{"formula": "strontium iron niobium oxide (Sr2FeNbO6)", "sg": "C2/m, no. 12", "xc": "PBEsol+DMFT", "remark": "not the ground state", "largest paramagnetic-state d-shell local moment at long times [Bohr magnetons]": 4.666, "maximum short-time (τ = 0) d-shell moment [Bohr magnetons]": 4.698}
{"formula": "TiAl3-type Pt3V", "case": "ε_biax = -1.5% in the (100) plane", "xc": "MACE-MPA-0 (machine-learned potential)", "average volume per atom [Å³ per atom]": 14.8, "expt.": "unstrained Pt3V (I4/mmm): volume 14.36 Å³/atom (diffraction)"}
{"formula": "Ga3Sr3Si2SbO14", "sg": "P321, no. 150", "case": "with the lattice vectors of Ba3Ga3Si2SbO14", "xc": "DFT-HSE06", "threshold energy for strong absorption (10 per micrometer) [eV]": 5.790, "reflectance at 589 nm [%]": 6.883, "refractive index n (λ = 589 nm)": 1.711, "optical constant k at λ = 589 nm": 0.000, "refractive index n (λ = 193 nm)": 1.902, "optical constant k at λ = 193 nm": 0.241}
{"formula": "intermetallic AgCu5", "sg": "R32, no. 155", "xc": "PET-OMat-S (machine-learned potential)", "Hill shear modulus [GPa]": 36.07, "VRH Young's modulus [GPa]": 99.08, "elastic modulus C11 [GPa]": 179.3, "elastic modulus C12 [GPa]": 119.5, "elastic modulus C13 [GPa]": 90.79, "elastic modulus C33 [GPa]": 213.2}
{"formula": "titanium cobalt sulfide (Ti6CoS2)", "sg": "P-62m, no. 189", "xc": "r²SCAN-L", "remark": "doubtful: it includes the strain energy of another functional's geometry", "formation energy per atom [eV atom⁻¹]": -0.81}
{"formula": "calcium hafnium manganese oxide (Ca3HfMn2O9)", "sg": "P-3m1, no. 164", "xc": "SevenNet-l3i5 (machine-learned potential)", "remark": "without LO-TO splitting", "highest-frequency Γ mode without LO–TO splitting [cm^-1]": 852}
{"formula": "RbCs3OI2", "sg": "Immm, no. 71", "case": "ε_biax = +1% in the (001) plane", "xc": "DFT (LDA)", "E(ε) − E(0) [meV/atom]": 0.780, "average in-plane stress (σxx + σyy)/2 (tensile > 0) [GPa]": 0.333}
{"formula": "cobalt nickel selenide (CoNi3Se4)", "sg": "P-43m, no. 215", "xc": "DFT (LDA)", "net spin moment [μB/atom]": 0.14}
{"formula": "intermetallic Sr2RuAuZn6", "sg": "C2/m, no. 12", "xc": "HSE12s", "remark": "doubtful", "average volume per atom [Å³ per atom]": 22.9}
{"formula": "S", "sg": "C2/c", "case": "-0.75% biaxial strain in the (100) plane", "xc": "TPSSh", "calculated minimum direct energy gap [eV]": 3.241}
{"formula": "SbPOCl8", "sg": "Pnma, no. 62", "case": "at a pressure of 1.5 GPa", "xc": "rVV10", "remark": "without LO-TO splitting", "highest-frequency Γ mode without LO–TO splitting [cm^-1]": 1085}
{"formula": "Zr5PbC3Ge3", "sg": "P3m1, no. 156", "xc": "DFT-PBEsol", "average volume per atom [Å³ per atom]": 20.0}